| crystal | symmetry | method | result | measured |
|---|---|---|---|---|
| Pd₂AgAs (palladium silver arsenide) | #123 | r2SCAN meta-GGA | formation energy -0.17 eV/atom | - |
| K₂BeTiO₄ (potassium beryllium titanium oxide) | #20 | r2SCAN meta-GGA | formation energy -2.69 eV/atom | - |
| ZrSnS₃ (zirconium tin sulfide) | #62 | r2SCAN+rVV10 | share of Sn s in the valence edge 20 % | - |
| Cs₂PtC₂ (cesium platinum carbide) | #164 | GGA-PBE | magnetic moment 0.00 μB/atom | - |
| Mn₂CrF₆ (manganese chromium fluoride) | #2 | r2SCAN+rVV10 | formation energy -2.83 eV/atom | - |
| Ca-Pd-Sn compound Ca₂PdSn | #225 | GGA-PBE | volume 25.3 Å³/atom | - |
| Sc-Ni-Pd-Al compound Sc₃NiPd₂Al₃ | #189 | r2SCAN meta-GGA | volume 16.9 Å³/atom | - |
| AgBiTe₂ (silver bismuth telluride) | #154 | HSEsol | calculated least direct gap 0.83 eV; density 8.34 g/cm³ | AgBiTe2 (rocksalt (B1), Fm-3m): band gap 0.3 eV; AgBiTe2 (room-temperature phase, hexagonal): density 8.3 g/cm³ (298 K, not thermodynamically stable, X-ray) |
| BaThCl6 | P42/m | r2SCAN+rVV10 | formation energy -2.67 eV/atom | - |
| RbK₂As₇ (rubidium potassium arsenide) | #9 | r2SCAN meta-GGA | calculated band gap 1.92 eV | - |
| Tl₂PbGeS₄ | #9 | r2SCAN+rVV10 | density 6.36 g/cm³; energy above competing phases 45 meV/atom; cohesive energy 3.54 eV/atom | Tl2PbGeS4 (monoclinic, P21/c): density 6.38 g/cm³ (calculated from X-ray cell) |
| Zr₃H₂ (zirconium hydride) | #164 | a learned potential, which relaxed it where DFT didn't | volume, as a learned potential alone relaxes it 14.99 Å³ per atom; formation energy, as a learned potential alone relaxes it -0.278 eV per atom; energy above rivals, as a learned potential alone relaxes it 91 meV per atom | - |
| Er₂Ir₃PtSi₄ (erbium iridium platinum silicide) | #115 | GGA-PBE | shear modulus 64.2 GPa; Young's modulus 172 GPa | - |
| YNiSi2 | Cmcm | the RPA on formation and cohesion (on PBEsol's orbitals) | formation energy by the RPA -0.82 eV per atom | - |
| Na₅Nb₂Se₈I₅ | #1 | r2SCAN+rVV10 | volume 30.2 Å³/atom | - |
| V3Cr2C2H4 | I4/mmm | GGA-PBE | density 5.49 g/cm³; energy above competing phases 74 meV/atom; cohesive energy 4.69 eV/atom; states at Fermi level 0.49 per eV per atom | - |
| MoS2 | Imm2 | GGA-PBE | volume 19.2 Å³/atom | MoS2 (R3m): volume 17.68 Å³/atom (diffraction) |
| CsGe (cesium germanide) | #15 | r2SCAN meta-GGA | volume 41.0 Å³/atom | CsGe (P-43n): volume 39.77 Å³/atom (296 K, diffraction) |
| Na2CuTaSe4 | P-42m | DD-r2SCANH with spin-orbit coupling | calculated band gap 4.18 eV | - |
| AcNi2As2 | I4/mmm | r2SCAN meta-GGA | formation energy -0.84 eV/atom | - |
| Yb-Cu-In compound YbCu₄In | #216 | GGA-PBE | volume 15.9 Å³/atom | volume 15.28 Å³/atom (diffraction) |
| Ca₂YNbO₆ (calcium yttrium niobium oxide) | #146 | r2SCANh | volume 13.4 Å³/atom | - |
| Ca-La-Al compound CaLa₂Al | #63 | r2SCAN meta-GGA | formation energy -0.20 eV/atom | - |
| PbPtO₃ (lead platinum oxide) | #173 | HSE06 hybrid DFT | formation energy -0.66 eV/atom | - |